Crystal, Space group, Case, Theory, Result, experiment
Sn₂Be₂As₃P, C2, -, r2SCAN+rVV10, formation enthalpy -0.26 eV atom⁻¹, -
FePt5Ga2, Cmmm, -, r²SCAN, formation enthalpy -0.50 eV atom⁻¹, -
B2 CoZr, -, -, r²SCAN, shear modulus of elasticity 68 GPa; E 173 GPa, "shear modulus = 49.2 GPa (polycrystal, 296 K, ultrasonic), Young's modulus = 132 GPa (polycrystal, 296 K, ultrasonic)"
La2AgSe, Cmcm, -, r²SCAN, formation enthalpy -1.23 eV atom⁻¹, -
VYO₄, I4₁/amd, neutral vanadium vacancy, r²SCAN, ΔM_tot per vacancy 1 μB, -
ScBiS₃, R3c, -, "the study of doping limits (r2SCAN, against HSE06's band edges)", EC − EF at the n-type doping limit 0.85 eV; E_pin(p-type) − E_VBM 0.28 eV, -
hexagonal Ge₂Sb₂Te₅, P-3m1, (0001)-oriented surface, r2SCAN+rVV10, ionization potential (IP) 4.94 eV, -
BiCuOTe, P4/nmm, (102) surface, "BEEF-vdW, on RPBE's structures", H adsorption energy (BEEF-vdW) 0.07 eV; BEEF-vdW adsorption energy of CH₃ 0.37 eV; ΔΔE_ads(H − CH₃) from DFT with BEEF-vdW -0.29 eV, -
pyrite-type Bi₂Pt, -, -, r²SCAN, volume per atom 25.8 Å^3/atom, volume = 25.08 Å³/atom (diffraction)
CdCu₂GeTe₂S₂, C2, -, r²SCAN, volume per atom 23.8 Å^3/atom, -
VIn₈Sc₇Se₁₆, C2/m, -, HSEsol, theoretical electronic band gap 0.00 eV, -
AuCu₁₅Cs₁₆Se₁₆, C2/m, -, HSEsol, theoretical band gap including spin-orbit coupling 2.36 eV; density ρ 4.82 g/cc; decomposition energy (negative if stable) 29 meV/atom, -
antiperovskite SnYb₃O, -, -, r²SCAN, bulk elastic modulus 70 GPa, -
orthorhombic LuLaO₃, -, -, an estimate of Ce³⁺'s light (r2SCAN+U ΔSCF and a learned potential's force constants), estimated Ce³⁺ Stokes shift 0.31 eV; estimated bandwidth of each component of the Ce³⁺ emission doublet at 300 K 217 meV, -
InYEu, P6₃/mmc, (10-12)-oriented surface, RPBE, DFT-RPBE adsorption energy E_ads of H -0.81 eV; E_ads of NH (RPBE) -1.85 eV; RPBE adsorption energy difference ΔE_H − ΔE_NH 1.05 eV, -
BiLa₂Te, R-3m, -, r2SCAN+rVV10, bulk elastic modulus 57 GPa, -